Calculated properties

Cs1 Hg1 Na1 Te2 (space group I-4m2) by GGA-PBEsol (remark: without LO-TO splitting) => top optical phonon 198 cm⁻¹
Ca1 Hf2 O6 Pb1 (space group Imm2) by LDA => volume 12.9 Å³ per atom
MgHg4S3Te2 (space group I-4m2) by GGA-PBEsol (remark: without LO-TO splitting) => top optical phonon 287 cm⁻¹
HgMoO4 (mercury(II) molybdate) (space group C2/c), +2.4% uniaxial strain parallel to [100] by HSE => theoretical band gap 3.38 eV
Ag1 Al1 Y1 (space group P6_3/mmc), cell parameters taken from MgYAl by HSE => theoretical band gap 0.00 eV
ScAlN2 (space group C2/m), +1% uniaxial strain along [100] by r²SCAN => longest distance from Sc to its first shell of neighbours 2.263 Å, mean transverse strain -0.156 %
CsSnTeS2 (space group P1) by HSE => volume 37.9 Å³ per atom
LaOsGe3 (space group I4mm) by r²SCAN => volume 20.2 Å³ per atom
Ta2NbV3Mn6 (space group Cmmm) by MACE-MPA-0 (machine-learned potential) => shear modulus (Hill average) 86.90 GPa, Young's modulus (Hill average) 232.7 GPa, highest zone-centre vibration of the computed cell 281.6 cm⁻¹, energy of mixing from NbVMn2 and TaVMn2 in the P4/mmm structure -0.951 meV/atom, Poisson's ratio (Hill average) 0.339, longitudinal speed of sound in a polycrystal 6.025 km/s
F6 Ga1 In1 Mn1 (space group P312), under biaxial strain of +3% in the (0001) plane, other dimensions fixed by GGA-PBEsol => largest spin moment on one atom 4.389 μB, energy relative to the unstrained cell 10.92 meV/atom, mean in-plane stress, positive in tension 3.389 GPa
Hf2 Mo1 Ru1 (space group P4/mmm) by PBEsol+SOC => density of states within about 0.2 eV of the Fermi level 0.846 states/eV per atom
SiO2 (space group C2), -1.6% biaxial strain in the (010) plane by GW (G0W0@HSE06) => theoretical smallest direct gap 9.306 eV [measured: unstrained SiO2 (P42/mnm): optical gap 8.75 eV (single crystal, 290 K, optical absorption threshold)]
S1 Sc4 Se3 Te2 (space group C2) by HISS => lowest optical phonon at the zone centre (negative if imaginary) 27.54 cm⁻¹
Mg1 Se6 Zn5 (space group P3m1) by r²SCAN => energy of formation -0.94 eV per atom
N2 Ta1 Ti2 W1 (space group P4mm) by PBEsol+DMFT => largest lasting moment of a d shell in the paramagnet 0.215 μB, largest instantaneous moment of a d shell 1.607 μB, mass enhancement of the quasiparticles 1.151
Ca1 In1 S1 Se1 (space group R3m) by PET-MAD-S 1.6 (machine-learned potential) => bulk modulus 48 GPa